{"compound": "hexagonal gallium sesquisulfide", "space_group": "P61, no. 169", "system": "(0001) in-plane biaxial strain of +2%", "method": "DFT-r2SCAN", "theoretical E_g (direct) [eV]": 2.282, "measured": "unstrained Ga2S3 (Cc): band gap = 2.8 eV"}
{"compound": "Ti2Pt2PbSi", "space_group": "R3m, no. 160", "system": "with the lattice vectors of Ti2Pt2GeSi", "method": "WC", "theoretical E_g (direct) [eV]": 1.183}
{"compound": "BeInAlTeSe3", "space_group": "P1, no. 1", "system": "pressure: 6 GPa", "method": "DFT-r2SCAN", "theoretical E_g (direct) [eV]": 1.995}
{"compound": "CuHg2BS4", "space_group": "I-4", "system": "-0.75% uniaxial strain along [100]", "method": "HSE12s", "theoretical E_g (direct) [eV]": 1.415}
{"compound": "SrAs2O6", "space_group": "P-31m, no. 162", "method": "HSE06@PBE", "theoretical E_g (direct) [eV]": 5.584}
{"compound": "HgBeC4N4S4", "space_group": "I-4, no. 82", "method": "DD-r2SCANH", "theoretical E_g (direct) [eV]": 5.217}
{"compound": "Cs2K2OBr2", "space_group": "I4/mmm", "system": "on the lattice of Cs2K2OI2", "method": "DFT-r2SCAN", "theoretical E_g (direct) [eV]": 1.636}
{"compound": "Mg2LaTaO6", "space_group": "P21/c, no. 14", "method": "DD-PBE0+SOC", "theoretical E_g (direct) [eV]": 6.381}
{"compound": "CdZn3Hg2S5Se", "space_group": "Cm, no. 8", "system": "+3.6% biaxial strain in (001), no Poisson relaxation", "method": "DFT-PBEsol", "theoretical E_g (direct) [eV]": 0.296}
{"compound": "Ne (neon)", "space_group": "Pm-3n, no. 223", "method": "HSE06+D3", "theoretical E_g (direct) [eV]": 14.42, "measured": "Ne (solid, Fm-3m): band gap = 21.42 eV (exciton absorption spectrum)"}
{"compound": "ordered Sn0.125Ge0.25Si0.625", "space_group": "R3m, no. 160", "method": "HSEsol", "theoretical E_g (direct) [eV]": 0.859}
{"compound": "CdZn5Te6", "space_group": "P-4m2, no. 115", "method": "DD-r2SCANH", "theoretical E_g (direct) [eV]": 2.323}
{"compound": "Ca4SnN4", "space_group": "P-1, no. 2", "method": "DFT-r2SCAN", "theoretical E_g (direct) [eV]": 1.619}
{"compound": "Ba2SrB2O6", "space_group": "R-3m, no. 166", "method": "HISS", "theoretical E_g (direct) [eV]": 6.017}
{"compound": "Ba2CaPbSe4", "space_group": "P2/m", "system": "on the lattice of Ba2CaPbTe4", "method": "RS-DDH", "theoretical E_g (direct) [eV]": 3.093}
{"compound": "2H-tungsten disulphide", "system": "-3% [1-100] uniaxial strain", "method": "DFT (LDA)", "theoretical E_g (direct) [eV]": 2.043, "measured": "unstrained WS2 (P63/mmc): smallest direct gap = 1.97 eV (spectroscopic ellipsometry)"}
{"compound": "ZnIn2SnN4", "space_group": "I-4, no. 82", "system": "with the lattice vectors of ZnGa2SnN4", "method": "HISS", "theoretical E_g (direct) [eV]": 2.204}
{"compound": "CuGa3P2Te2", "space_group": "P-4m2, no. 115", "system": "with the lattice vectors of CuGa3P2Se2", "method": "SG4", "remark": "doubtful: the gap is so narrow that the bands may be crossed or inverted", "theoretical E_g (direct) [eV]": 0.134}
{"compound": "Ag2InGaSe2Te2", "space_group": "C2", "system": "+3% biaxial strain in the (001) plane, other dimensions held", "method": "DFT-HSE06", "theoretical E_g (direct) [eV]": 0.982, "strain energy per atom [meV per atom]": 15.45, "mean in-plane normal stress in the tension-positive convention [GPa]": 2.593}
{"compound": "BaLa2SnO6", "space_group": "R3, no. 146", "system": "with the lattice vectors of SrLa2SnO6", "method": "DFT-HSE06", "theoretical E_g (direct) [eV]": 5.477}
{"compound": "AlN (aluminum nitride)", "space_group": "F-43m, no. 216", "method": "GW (G₀W₀@PBE)", "theoretical E_g (direct) [eV]": 5.657, "measured": "AlN (F-43m): smallest direct gap = 5.93 eV (film, spectroscopic ellipsometry)"}
{"compound": "BiSbSe3", "space_group": "P21/m, no. 11", "method": "DFT-HSE06", "theoretical E_g (direct) [eV]": 1.012}
{"compound": "ordered Ba0.5Ca0.5BiO2I", "space_group": "Amm2, no. 38", "method": "DFT-HSE06", "theoretical E_g (direct) [eV]": 4.184}
{"compound": "AsOCl (arsenic oxychloride)", "space_group": "P4/nmm, no. 129", "method": "HSE06+D3", "theoretical E_g (direct) [eV]": 3.415}